{"formula": "CdO", "sg": "F4̄3m", "xc": "DFT-PBE", "volume [Å³/atom]": 17.1, "expt.": "CdO (Fm-3m): volume 12.95 Å³/atom (diffraction)"}
{"formula": "PbSeSn₄Te₄", "sg": "I4mm", "case": "(110) facet, slab thickness = 12.8 Å", "xc": "DFT-r2SCAN", "remark": "doubtful: it includes the strain energy of another functional's geometry", "surface energy per unit area [J/m^2]": 0.08}
{"formula": "N₂SiZn", "sg": "R3̄m", "case": "neutral vacancy on the Si sublattice (V_Si), 28-atom supercell", "xc": "AM05", "calculated maximum gap around the Fermi energy [eV]": 2.971, "calculated E_gap (HOMO-LUMO) [eV]": 0.000}
{"formula": "filled skutterudite Fe₄LaP₁₂", "case": "neutral P on the Fe site (P_Fe), 34-atom supercell", "xc": "DFT-PBE", "remark": "doubtful: the average over energy may be far from the value at the Fermi level itself, and can even change the other way", "electronic density of states near the Fermi level (within about 0.4 eV) [states/eV per atom]": 0.143}
{"formula": "MoTi", "sg": "Cmmm", "case": "(010) facet, slab thickness = 7.0 Å", "xc": "DFT-PBE", "electronic density of states near the Fermi level (within about 0.2 eV) [states/eV per atom]": 1.278}
{"formula": "As₂Co₂Sr", "sg": "I4/mmm", "case": "(101) facet, slab thickness = 11.3 Å", "xc": "DFT-PBE", "surface energy per unit area [J/m^2]": 0.90}
{"formula": "FeTeSe", "sg": "Pmn21", "xc": "PBEsol+U", "calculated maximum gap around the Fermi energy [eV]": 0.566, "calculated E_gap (HOMO-LUMO) [eV]": 0.566}
{"formula": "TiIrO4", "sg": "Cmmm", "case": "(010) surface, 9.8 Å film", "xc": "DFT-PBE", "electronic density of states near the Fermi level (within about 0.2 eV) [states/eV per atom]": 0.529}
{"formula": "TaNb", "sg": "Cmmm", "case": "(010) surface, 11.6 Å film", "xc": "DFT-PBEsol", "electronic density of states near the Fermi level (within about 0.2 eV) [states/eV per atom]": 1.375}
{"formula": "In3Al2P3As2", "sg": "Cm", "case": "neutral P-on-In antisite (site 2 of 3), 30-atom cell", "xc": "DFT-r2SCAN", "mean radial displacement of the defect's first coordination shell (positive outward) [Å]": -0.088, "max. displacement of host atoms [Å]": 0.139}
{"formula": "AgH₂LiPt", "sg": "C2/c", "xc": "DFT-PBEsol", "average distance between each Ag atom and its closest neighbour [Å]": 1.897}
{"formula": "FeNi₃", "sg": "I4/mmm", "case": "(100) facet, slab thickness = 7.0 Å", "xc": "DFT-PBEsol", "net magnetization [μB per atom]": 1.23}
{"formula": "Ag₃Au₂Cu₃", "sg": "P4mm", "case": "Au-site Pt (Pt_Au) (next to 4 Ag and 8 Cu), substitution level 1/8", "xc": "PET-OMat-S (machine-learned potential)", "substitutional energy [eV]": -0.22}
{"formula": "Ge₂NiRu", "sg": "P2₁", "case": "(100) facet, slab thickness = 14.3 Å", "xc": "DFT-PBE", "workfunction [eV]": 4.40}
{"formula": "BiGeSbTe₄", "sg": "C2/m", "xc": "rev-vdW-DF2", "mean Ge–neighbor distance (6 nearest neighbors) [Å]": 3.007}
{"formula": "SeTeZn₂", "sg": "P4̄m2", "case": "neutral vacancy on the Te sublattice (V_Te), vs. pure elements, 32 atoms/cell", "xc": "PBEsol+D3(BJ)", "remark": "doubtful: it includes the strain energy of another functional's geometry", "E_f [eV]": 3.13}
{"formula": "calcite-type AlBO₃", "case": "B-site Si (Si_B), substitution level 1/8", "xc": "DFT-PBE", "remark": "doubtful", "substitutional energy [eV]": 3.45}
{"formula": "Sn₃Ti₅", "sg": "P6₃/mcm", "case": "neutral vacancy on the Ti sublattice (V_Ti) (15-fold site), 32-site supercell, μ_Sn at the Sn-rich limit", "xc": "PET-OMat-S (machine-learned potential)", "E_f [eV]": 1.12}
{"formula": "As₃BIn₂", "sg": "P3m1", "xc": "DFT-PBE", "volume [Å³/atom]": 24.2}
{"formula": "LiMg₂", "sg": "P6₃/mmc", "case": "(0001) facet, slab thickness = 7.6 Å", "xc": "DFT-PBE", "workfunction [eV]": 3.81}
{"formula": "AlGaIn₂N₄", "sg": "Cm", "case": "Ga-site Si (Si_Ga), 16.7% Si-doped", "xc": "DFT-r2SCAN", "lattice constant a [Å]": 10.98, "unit-cell edge length b [Å]": 3.302, "c [Å]": 5.815, "avg. dopant–NN distance (4 neighbors) [Å]": 1.788, "relative change in mean atomic volume [%]": -0.463}
{"formula": "HfSSe", "sg": "P3m1", "case": "two-dimensional crystal, 4-layer stack", "xc": "HSE06@PBE", "calculated band gap [eV]": 1.37}
{"formula": "fcc Mg", "case": "(001) facet, slab thickness = 15.8 Å", "xc": "DFT-PBE", "surface energy per unit area [J/m^2]": 0.73, "expt.": "Mg (P63/mmc): mean surface energy 0.79 J/m²"}
{"formula": "B2 NiAl", "sg": "Pm-3m", "case": "(110) surface, 6.1 Å film", "xc": "MEAM (force field)", "surface energy per unit area [J/m^2]": 1.65}